DFT results

TiPt3SiGe (P-6m2)
functional: PBEsol+SOC
magnetization M: 0.1 μ_B/atom

CuFeBr2I2 (P1)
functional: HSE
volume: 37 Å^3/atom

Zr6CrAs2 (P-62m), at 15 GPa
functional: r²SCAN
density of states N(E) averaged over approximately EF ± 0.2 eV: 0.683 states/eV per atom

Sn2H2Cl4 (P2_1/c)
functional: PBE0-1/3
computed lowest direct band-gap energy E_dir: 5.780 eV

Li3CeSb2 (P-3m1), +3.6% shear strain between [11-20] and [1-100]
functional: HSE
maximum local spin moment: 0.988 Bohr magnetons

Cu2MnSiS3Se (Cm), at 7.5 GPa
functional: WC
computed band gap: 0.4 eV

PbAg2GeS3Se (P2_1)
functional: HSE
average distance from the Pb site to its 8 nearest neighbors: 3.297 Å

URuSn5 (P4/mmm)
functional: GGA-PBEsol
polycrystalline shear wave velocity: 2.152 km s⁻¹
θD from the mean sound velocity: 253.3 K

Fe2Pd (P-3m1)
functional: HSE
magnetization M: 2.3 μ_B/atom

Pb2MnNSb (P4/mmm)
functional: r²SCAN
remark: not the ground state
magnetization M: 0.9 μ_B/atom

MnRu5Ga4 (P4/mmm)
functional: BEEF-vdW
computed band gap: 0.0 eV

Sc5Ge3 (P6_3/mcm), +1.5% biaxial strain in the (0001) plane
functional: HSE
computed band gap: 0.0 eV

Ti4Ru2Fe4Ir2Zn3Ga (Fmm2), at 2 GPa
functional: r²SCAN
remark: doubtful
longest Fe–X distance (X = first-shell neighbor): 2.641 Å
volumetric strain: -1.196 %

Nb4N3 (R-3m)
functional: PET-MAD-S 1.6 (machine-learned potential)
compression modulus: 181 GPa

NbMn3Te4 (P-43m)
functional: PBEsol+DMFT
largest long-lived d-shell local moment in the paramagnetic state: 3.737 Bohr magnetons
largest unscreened (instantaneous) d-shell local moment: 3.838 Bohr magnetons

Rb2CsNbO4 (Aem2)
functional: MACE-MPA-0 (machine-learned potential)
volume: 26 Å^3/atom

In3AlAs4 (Cmmm)
functional: r²SCAN
density of states N(E) averaged over approximately EF ± 0.2 eV: 0.501 states/eV per atom

DySnO (P4/nmm)
functional: MACE-MPA-0 (machine-learned potential)
remark: not the ground state; without LO-TO splitting
ω_max(Γ): 457 cm⁻¹

NbAlRu (Pmma)
functional: GGA-PBEsol
formation energy: -0.3 eV atom⁻¹

ZrMoCN (P3m1)
functional: GGA-PBEsol
formation energy: -0.5 eV atom⁻¹

TaNbP2 (Pc)
functional: PET-MAD-S 1.6 (machine-learned potential)
formation energy: -1.1 eV atom⁻¹

SrIn2SnO6 (R-3), +1% biaxial strain in the (0001) plane
functional: SevenNet-l3i5 (machine-learned potential)
strain energy: 2.529 meV/atom
average in-plane normal stress (+ tensile, − compressive): 2.473 GPa

PbZrO3 (lead(II) zirconate) (R-3c), +4.5% shear strain between [1-100] and [0001]
functional: revTPSS
electron effective mass: 0.33 m0

C6H4BrNO2 (P1), at 2 GPa
functional: HSE06+D3
lattice constant a: 3.611 Å
unit-cell parameter b: 6.848 Å
unit-cell parameter c: 6.856 Å
ρ_calc: 2.272 g/cm3
average nearest-neighbor distance: 1.213 Å

NaCu2InTiSe4 (P-42m)
functional: PET-OMat-S (machine-learned potential)
formation energy: -0.7 eV atom⁻¹

AcLaTl2Te3Se (Pm)
functional: HSE
computed band gap: 1.8 eV

L12 trinickel aluminide, -1.6% uniaxial strain along [111]
functional: HSE
magnetization M: 0.3 μ_B/atom
observed: unstrained Ni3Al (Pm-3m): net moment = 0.0563 μB/atom (at a low temperature)

Co2Ni2AgAl5 (P2/m), at 6 GPa
functional: optB88-vdW
density of states N(E) averaged over approximately EF ± 0.2 eV: 0.481 states/eV per atom

C8H12N4 (P-1), +2.4% uniaxial strain along [001]
functional: SCAN0
computed band gap: 5.9 eV

AgGa6Sn (Amm2)
functional: r²SCAN
density of states N(E) averaged over approximately EF ± 0.4 eV: 0.354 states/eV per atom

CaPd5 (F-43m)
functional: GGA-PBEsol
formation energy: -0.3 eV atom⁻¹

MgCd2SSe2 (P3m1)
functional: PET-OMat-S (machine-learned potential)
compression modulus: 63 GPa